formula  symmetry  system  measured  method  remark  formation energy from the elements [eV atom⁻¹]
orthorhombic C3Hf3OZr  No. 47  -  -  rSCAN  doubtful: it includes the strain energy of another functional's geometry  -1.6
tetragonal Fe3Ni3Pt2  No. 99  -  -  MACE-MPA-0 (machine-learned potential)  -  -0.1
cubic Al3Co  No. 221  -  Al3Co (phase not stated): formation enthalpy -36.4 kcal/mol, or -0.395 eV/atom (298 K)  PBEsol  -  -0.2
monoclinic AlLuO7Si2  No. 15  -  -  SevenNet-l3i5 (machine-learned potential)  -  -3.0
monoclinic Pt2SSe3  No. 12  -  -  optB88-vdW  doubtful: it relaxed to a cell whose proportions differ from the given one's by over 8%  -0.4
rhombohedral O8Si3Ti  No. 166  R-3m configuration, 38% heteroatomic pairs  -  SevenNet-0+D3(BJ) (machine-learned potential)  -  -2.8
cubic K2NbO6Ta  No. 225  -  -  PBEsol  -  -2.7
hexagonal B3N2P  No. 194  -  -  r2SCAN  doubtful: it includes the strain energy of another functional's geometry  -0.1
hexagonal Ga2Se3  No. 178  -  Ga2Se3 (phase not stated): formation enthalpy -406 kJ/mol (298 K, emf cell)  PBEsol  -  -0.5
Pb4SeTe3  P4/mmm  -  -  MACE-MPA-0 (machine-learned potential)  -  -0.4
monoclinic Ge5P8Si  No. 6  -  -  MACE-MPA-0 (machine-learned potential)  -  0.2
beta-N4Si3  -  initialized in the P63 phase  formation enthalpy -828 kJ/mol (powder, 298.15 K, fluorine combustion calorimetry)  LDA  doubtful: it includes the strain energy of another functional's geometry  -1.4